KBiSn2O6 [No. 38] by DFT (PBE) -> density 6.789 g/cm³, mean distance to the nearest neighbour 2.155 Å, lattice constant a 8.255 Å, lattice constant b 5.812 Å, lattice constant c 5.929 Å, mean distance from the Bi site to its 5 nearest neighbours 2.389 Å
NbZrTaO6 [No. 156] by DFT (PBE) -> density 7.934 g/cm³, mean distance to the nearest neighbour 2.121 Å, lattice constant a 3.586 Å, lattice constant c 8.663 Å, mean distance from the Ta site to its 8 nearest neighbours 2.138 Å
MgSnN2 [No. 122] by DFT (PBE) -> density 4.956 g/cm³, mean distance to the nearest neighbour 2.100 Å, lattice constant a 4.874 Å, lattice constant c 9.648 Å, mean distance from the Sn site to its 4 nearest neighbours 2.096 Å
Se [Pbam] by PBE+D3(BJ) -> density 5.946 g/cm³, mean distance to the nearest neighbour 2.607 Å, lattice constant a 4.017 Å, lattice constant b 7.866 Å, lattice constant c 2.792 Å, shortest distance from Se to another atom 2.607 Å; vs expt.: Se (hexagonal (metallic), P3121): density = 4.79 g/cm³
zincblende CdTe [No. 216], (001)-plane biaxial strain: +1.2% by DFT (PBE) -> density 5.452 g/cm³, mean distance to the nearest neighbour 2.874 Å, shortest distance from Cd to its first shell of neighbours 2.874 Å, longest distance from Cd to its first shell of neighbours 2.874 Å, strain normal to the (001) plane -1.571 %; vs expt.: unstrained CdTe (zincblende, F-43m): density = 5.87 g/cm³
CrBr2 [No. 12] by PBE+D3(BJ) (remark: not the ground state) -> density 4.499 g/cm³, mean distance to the nearest neighbour 2.528 Å, lattice constant a 7.047 Å, lattice constant b 3.621 Å, lattice constant c 6.149 Å, β of the conventional cell 94.77 °; vs expt.: density = 4.36 g/cm³ (monoclinic), a = 7.099 Å (monoclinic ribbon-chain layered, distorted CdI2-type, single crystal, 100 K, single-crystal XRD, on the paper's own axes)
kappa-Fe3AlC [No. 221] by DFT (r2SCAN) -> density 6.283 g/cm³, mean distance to the nearest neighbour 2.054 Å, lattice constant a 3.793 Å, mean distance from the Fe site to its 2 nearest neighbours 1.897 Å; vs expt.: a = 3.758 Å (CaTiO3 type)
Sr2TiBiO6 [No. 225] by DFT (PBEsol) -> density 6.329 g/cm³, mean distance to the nearest neighbour 2.156 Å, lattice constant a 8.214 Å, mean distance from the Ti site to its 6 nearest neighbours 1.939 Å
In3Ag5O4 [No. 12] by DFT (PBEsol) -> density 7.118 g/cm³, mean distance to the nearest neighbour 2.280 Å, lattice constant a 10.48 Å, lattice constant b 6.241 Å, lattice constant c 7.596 Å, β of the conventional cell 117.2 °
NiSnNb2O8 [C2/m] by DFT (PBE) -> density 4.843 g/cm³, mean distance to the nearest neighbour 1.881 Å, lattice constant a 8.902 Å, lattice constant b 5.922 Å, lattice constant c 6.393 Å, β of the conventional cell 91.56 °
BaFe2PbO6 [No. 123] by DFT (PBE) -> density 7.569 g/cm³, mean distance to the nearest neighbour 2.116 Å, lattice constant a 3.933 Å, lattice constant c 7.832 Å, mean distance from the Ba site to its 12 nearest neighbours 2.800 Å
RuFe2Pd [No. 123] by DFT (PBEsol) (remark: not the ground state) -> density 10.16 g/cm³, mean distance to the nearest neighbour 2.547 Å, lattice constant a 2.972 Å, lattice constant c 5.905 Å, mean distance from the Pd site to its 14 nearest neighbours 2.764 Å
BaCaRu2O6 [No. 38] by DFT (PBE) -> density 6.253 g/cm³, mean distance to the nearest neighbour 2.105 Å, lattice constant a 7.939 Å, lattice constant b 5.622 Å, lattice constant c 5.658 Å, mean distance from the Ru site to its 6 nearest neighbours 1.994 Å
InGaN2 [No. 122] by DFT (r2SCAN) -> density 6.596 g/cm³, mean distance to the nearest neighbour 2.011 Å, lattice constant a 4.777 Å, lattice constant c 9.380 Å, shortest distance from Ga to another atom 1.961 Å
Hg3SSeTe [No. 156] by DFT (PBE) -> density 7.388 g/cm³, mean distance to the nearest neighbour 2.683 Å, lattice constant a 4.462 Å, mean distance from the Hg site to its 4 nearest neighbours 2.738 Å
cubic perovskite BaRuO3 by DFT (PBE) -> density 7.145 g/cm³, mean distance to the nearest neighbour 2.194 Å, lattice constant a 4.053 Å, mean distance from the Ba site to its 12 nearest neighbours 2.866 Å; vs expt.: a = 4.006 Å (powder X-ray diffraction)